With r²SCAN, we obtain for Pu3Li4S8 (space group #166) a volume of 23.0 Å³/atom.

Calculations on CuLaCaSi3 (space group #69) with r²SCAN yield a volume of 20.8 Å³/atom.

Calculations on V3FeS6 (space group #148) with r²SCAN yield a volume of 17.2 Å³/atom.

Calculations on FeCuPb2Sr2O6 (space group #30) with r2SCAN+U yield a volume of 15.5 Å³/atom. Experiment gives it a volume of 15.34 Å³/atom (diffraction).

With r²SCAN, we obtain for SnAuCu3 (space group #198) a volume of 15.7 Å³/atom.

With r2SCAN+rVV10, we obtain for Ca2ZrSe4 (space group Pbam) a volume of 25.7 Å³/atom.

Calculations on Ti2Cs5S6 (space group #15) with r2SCAN+rVV10 yield a volume of 37.3 Å³/atom.

With r²SCAN, we obtain for CaGaAl (space group P-6m2) a volume of 22.8 Å³/atom.

With r2SCAN+U, we obtain for PuLiCsBr6 (space group #163) a volume of 40.2 Å³/atom.

With r²SCAN, we obtain for Al5IrCo4 (space group #123) a volume of 11.8 Å³/atom.

Calculations on Ba3Mn2NbO9 (space group C2/m) with r2SCAN+U yield a volume of 12.9 Å³/atom.

Calculations on V2Co3Zn (space group P4/mmm) with r²SCAN yield a volume of 11.8 Å³/atom.

Calculations on C15H15NO4S (space group #2) with r2SCAN+rVV10 yield a volume of 9.5 Å³/atom.

With r²SCAN, we obtain for ZnTb2BaO5 (space group #62) a volume of 14.0 Å³/atom. Measurements on ZnTb2BaO5 (Pnma) find a volume of 14.15 Å³/atom (diffraction).

Calculations on Pb3O2I2 (space group #62) with r2SCAN+rVV10 yield a volume of 28.4 Å³/atom. Experimentally, it has a volume of 28.44 Å³/atom (diffraction).

With r²SCAN, we obtain for SnIn5Mg8 (space group #82) a volume of 24.0 Å³/atom.

With r2SCAN+rVV10, we obtain for GaTl2Cl3 (space group #71) a volume of 30.3 Å³/atom.

With r²SCAN, we obtain for SrAlO4B (space group #56) a volume of 13.7 Å³/atom.

Calculations on RhNiO4 (space group #109) with r2SCAN+U yield a volume of 9.8 Å³/atom.

With r2SCAN+U, we obtain for Mn2V3WP6O24 (space group #1) a volume of 12.5 Å³/atom.

With r²SCAN, we obtain for LiTl2IrO6 (space group C2/m) a volume of 12.0 Å³/atom.

With r²SCAN, we obtain for In3ZnSr2 (space group #25) a volume of 29.1 Å³/atom.

Calculations on HgCuAg2Cl6 (space group #1) with r2SCAN+rVV10 yield a volume of 22.9 Å³/atom.

Calculations on AlHg2NaF8 (space group #12) with r²SCAN yield a volume of 14.0 Å³/atom.

Calculations on NiHf4Si (space group #124) with r²SCAN yield a volume of 18.2 Å³/atom.

Calculations on UNd2S5 (space group #62) with r²SCAN yield a volume of 22.9 Å³/atom.

With r²SCAN, we obtain for Bi2PtPd9 (space group #123) a volume of 16.4 Å³/atom.

With r²SCAN, we obtain for NiSiTe (space group Pca21) a volume of 17.7 Å³/atom.

With r2SCAN+rVV10, we obtain for Au2KRb3As2 (space group #6) a volume of 31.0 Å³/atom.

With r²SCAN, we obtain for VMn2Ru (space group F-43m) a volume of 13.7 Å³/atom.

With r2SCAN+rVV10, we obtain for C13H14BN3O (space group #1) a volume of 9.6 Å³/atom. Measurements on C13H14BN3O (P1) find a volume of 10.20 Å³/atom (293 K, diffraction).

Calculations on CuMg2Ca3 (space group #63) with r²SCAN yield a volume of 28.7 Å³/atom.